{"formula": "NaCl-type SnS", "xc": "DFT (LDA)", "volume per atom [Å3/atom]": 23, "measured": "volume = 24.39 Å³/atom (diffraction)"}
{"formula": "SnSi3O8", "sg": "Pmmm", "case": "+1% (001) biaxial strain", "xc": "rigid-ion Morse (force field)", "volume per atom [Å3/atom]": 9}
{"formula": "Si6GeSn5", "sg": "P3m1", "case": "-1% biaxial strain in the (0001) plane", "xc": "DFT-PBE", "volume per atom [Å3/atom]": 26}
{"formula": "VMoN2", "sg": "P-3m1", "xc": "MACE-MPA-0 (machine-learned potential)", "volume per atom [Å3/atom]": 10}
{"formula": "Cd2PbP2", "sg": "P-4m2", "xc": "DFT-PBE", "volume per atom [Å3/atom]": 24}
{"formula": "Sn3GeSi3", "sg": "Cm", "xc": "DFT-r2SCAN", "volume per atom [Å3/atom]": 26}
{"formula": "Ge3Sn", "sg": "C2/m", "xc": "PET-OMat-S (machine-learned potential)", "volume per atom [Å3/atom]": 27}
{"formula": "Ti2ZrCN2", "sg": "P3m1", "xc": "DFT-r2SCAN", "volume per atom [Å3/atom]": 11}
{"formula": "Hf2ZrCN2", "sg": "Imm2", "case": "+1% biaxial strain in the (001) plane", "xc": "DFT (LDA)", "volume per atom [Å3/atom]": 12}
{"formula": "Fe4O5", "sg": "Cmcm", "xc": "LDA+U", "remark": "doubtful", "volume per atom [Å3/atom]": 10, "measured": "volume = 9.94 Å³/atom (diffraction)"}
{"formula": "fcc Ti", "xc": "RPBE", "volume per atom [Å3/atom]": 18, "measured": "Ti (P63/mmc): volume = 17.64 Å³/atom (diffraction)"}
{"formula": "Lu4Bi3P", "sg": "Pm-3m", "xc": "DFT-PBE", "remark": "doubtful", "volume per atom [Å3/atom]": 28}
{"formula": "Co3O4", "sg": "Fd-3m", "xc": "DFT-PBE", "volume per atom [Å3/atom]": 9, "measured": "volume = 9.43 Å³/atom (296 K, diffraction)"}
{"formula": "CeRhCd2In3", "sg": "P-4m2", "case": "+1% biaxial strain in the (100) plane", "xc": "DFT-PBEsol", "volume per atom [Å3/atom]": 23}
{"formula": "GeSb2Se4", "sg": "R-3m", "xc": "rev-vdW-DF2", "volume per atom [Å3/atom]": 25}
{"formula": "Pb4SSe3", "sg": "Pmm2", "xc": "r2SCAN+rVV10", "volume per atom [Å3/atom]": 28}